Computed values

Compound & Space group & Case & Functional & Remark & Result & lab value \\
\hline
ordered In0.75Ga0.25As0.25Sb0.75 & Pm & - & PBEsol & - & bulk modulus 47 GPa & - \\
TlSbF6 & R-3m & - & LAK & - & theoretical smallest direct gap 5.152 eV & - \\
Zr2AgAl3 & R-3m & - & HSE06 & - & elastic constant C33 246.2 GPa; elastic constant C44 81.68 GPa; Poisson's ratio (Hill average) 0.213; longitudinal speed of sound in a polycrystal 6.409 km/s; transverse speed of sound in a polycrystal 3.871 km/s; elastic Debye temperature 487.5 K & - \\
ordered Mg0.75Hg0.25Te & P-43m & ε_[001] = +3%, uniaxial & r2SCAN+D3(BJ) & - & energy relative to the unstrained cell 2.164 meV/atom; uniaxial stress, positive in tension 0.740 GPa & - \\
ordered Ga0.5Al0.5N & Pmmn & at 2 GPa & PET-MAD-S 1.6 (machine-learned potential) & - & mean lattice thermal conductivity at 300 K 16.32 W/(m K); mean lattice thermal conductivity at 300 K with a single isotope of each element 16.41 W/(m K) & - \\
CaIrB & P-6m2 & - & N12 & without LO-TO splitting & highest zone-center phonon 641 cm-1 & - \\
Zr2PdSb3 & P-4m2 & +1.5% (001) biaxial strain & HSE06 & - & volume 22.6 Å³/atom & - \\
PtAg2Cu4 & I4/mmm & - & PBEsol & - & formation energy 0.14 eV/atom & - \\
CsK3Au2Bi2 & Pm & - & MACE-MPA-0 (machine-learned potential) & doubtful: it relaxed to a cell whose proportions differ from the given one's by over 8% & volume 39.1 Å³/atom & - \\
ordered Cd0.5Zn0.5GeBi2 & I-4 & -1.5% (001) biaxial strain & HSE06 & - & density of states within about 0.2 eV of the Fermi level 0.040 states/eV per atom; energy relative to the unstrained cell 2.586 meV/atom; mean in-plane stress, positive in tension -0.843 GPa & - \\
MgSc2Te4 & R-3m & - & r2SCAN+rVV10+SOC & - & hole mass (harmonic mean over directions) 0.394 m_e & - \\
Rh3Ga & P63/mmc & - & PBEsol & - & density of states within about 0.2 eV of the Fermi level 0.803 states/eV per atom; shear modulus (Hill average) 64.12 GPa; Young's modulus (Hill average) 177.0 GPa; elastic constant C11 368.3 GPa; elastic constant C12 203.0 GPa; elastic constant C13 160.0 GPa & - \\
PbSn2ZnS4 & Cm & - & HSE06 & - & volume 25.8 Å³/atom & - \\
K2Ca2BiAs & P4mm & -0.75% (001) biaxial strain & PBEsol & doubtful & mean electronic relative permittivity 6.585; long-wavelength refractive index (mean over directions) 2.566 & - \\
In & I4/mmm & - & PET-OMat-S (machine-learned potential) & - & volume 27.5 Å³/atom & volume 26.14 Å³/atom (diffraction) \\
Y4Se3SCl4 & Fmm2 & +0.75% shear deformation between [100] and [001] & r2SCAN+D3(BJ) & - & theoretical band gap 2.83 eV & - \\
Zn2CdHgS3Se & Pm & +1.2% biaxial strain in the (001) plane & HSE06 & - & volume 23.8 Å³/atom & - \\
ordered HfS0.5Se1.5 & P-1 & fixed Ti2SSe3 cell & LDA & - & density of states within about 0.4 eV of the Fermi level 0.167 states/eV per atom & - \\
BaNi2P2 & I4/mmm & +1.2% biaxial strain in the (001) plane & PBEsol+SOC & - & theoretical band gap 0.00 eV & unstrained BaNi2P2 (I4/mmm): band gap 0 eV (a metal, no gap) \\
Pb2CdSnSe4 & P2/m & - & r2SCAN & - & lowest optical phonon at the zone centre (negative if imaginary) 27.03 cm⁻¹ & - \\
CaInO6I & P312 & - & r2SCAN+D3(BJ)-ATM & - & formation energy -1.59 eV/atom & - \\
BeZn4S3Te2 & R3m & +2% (10-10) biaxial strain & PET-OMat-S (machine-learned potential) & - & volume 23.1 Å³/atom & - \\
Ca2AuGa3 & Cm & - & r2SCAN+SOC & - & density of states within about 0.2 eV of the Fermi level 0.395 states/eV per atom & - \\
YBiO2I2 & P4mm & - & DD-PBE0 & - & theoretical band gap 2.88 eV & - \\